| Formula | Space group | Case | experimental value | Method | Remark | Calculated band gap [eV] |
|---|---|---|---|---|---|---|
| NiAs-type ScTe | - | -2.4% strain along the [11-20] axis, no transverse cell relaxation | - | HSE | - | 0.00 |
| BeSb2Si | No. 25 | - | - | r²SCANh | - | 0.49 |
| CdMg2S4Zn | No. 8 | R3m atomic arrangement | - | HSE | - | 3.06 |
| Hg2PbSe6Zn3 | No. 25 | using the CdHg2Zn3Se6 cell parameters | - | GLLB-SC | - | 1.26 |
| coesite (O2Si) | - | biaxially strained by -2% in the (100) plane | unstrained O2Si (phase not stated): band gap = 9.1 eV (298 K) | GGA-PBEsol | - | 5.68 |
| Hf4TiPt3 | Cmmm | on the lattice of Ta4TiPt3 | - | PBEsol+DMFT | - | 0.00 |
| Al3O7V | No. 160 | - | - | r²SCAN | - | 3.58 |
| LaPtPd2Ga2 | Cmmm | -3.6% biaxial strain in the (010) plane | - | HSE | - | 0.00 |
| C2I4 | No. 14 | under 2 GPa | - | HSE06+D3 | - | 3.34 |
| UPS | I4/mmm | - | UPS (P4/nmm): band gap = 0 eV (a metal, no gap) | HSE | - | 0.00 |
| Hg3Zn3Se4Te2 | P3m1 | - | - | M06 | - | 1.22 |
| tetragonal BMo2 | - | - | band gap = 0 eV (a metal, no gap) | r²SCAN | - | 0.00 |
| C15 NpOs2 | - | - | band gap = 0 eV (a metal, no gap) | GGA-PBEsol | - | 0.00 |
| Y5ScNi2Zn4 | C2/m | +2% biaxial strain in the (001) plane | - | HSE12s | - | 0.00 |
| Sn2Ti3Zr3 | No. 187 | - | - | HSE | - | 0.00 |
| NbRu5NiAl5 | I-4m2 | - | - | r²SCAN | - | 0.00 |
| PSc | No. 187 | +3% strain along the [11-20] axis, no transverse cell relaxation | unstrained PSc (Fm-3m): band gap = 1.1 eV | HSE | - | 0.00 |
| AsGa2In2P3 | No. 35 | P1 atomic arrangement | - | sX-LDA | - | 1.00 |
| BiMn2Na3O6 | No. 5 | biaxially strained by +2.25% in the (001) plane | - | PBEsol+DMFT | - | 2.08 |
| RaAgSF | P4/nmm | +3% uniaxial strain along [001] | - | r²SCAN | - | 1.63 |
| HgN6 | No. 14 | - | - | HSE06+D3(BJ) | - | 3.63 |
| CuGaSnSe4 | I-4 | - | CuGaSnSe4 (tetragonal): band gap = 1.42 eV | LDA | - | 0.46 |
| AlGaInO6Sc | No. 146 | - | - | DD-PBE0 | - | 4.84 |
| Cl3Ni | No. 148 | - | - | rev-vdW-DF2+SOC | - | 0.00 |
| alpha-GeS | - | sheared by +1.8% between the [010] and [001] axes | unstrained GeS (orthorhombic, Pnma): band gap = 1.65 eV (direct) | r²SCAN+rVV10 | - | 1.26 |
| BaBiSe3 | No. 2 | - | BaBiSe3 (orthorhombic BaBiSe3 type, P212121): band gap = 0.9 eV (powder, 300 K, diffuse reflectance) | HSE | doubtful: the k-points may have missed a band edge, or a crossing of bands | 0.35 |
| Mo4W5 | No. 139 | uniaxially strained by +1.5% along [110] | - | r²SCAN | - | 0.00 |
| Ge2Si | P-62m | - | - | AM05 | - | 0.00 |
| alpha-O2Pb | No. 60 | uniaxially strained by -0.8% along [001] | unstrained O2Pb (β, P42/mnm): optical gap = 1.7 eV | GGA-PBEsol | - | 0.00 |
| AlGaIn2N4 | No. 38 | - | - | HSE | - | 1.80 |
| CdGeTeO6 | P312 | - | - | B1WC | - | 3.47 |
| Cd3S3TeZn | No. 156 | under 3 GPa | - | HSE | - | 0.67 |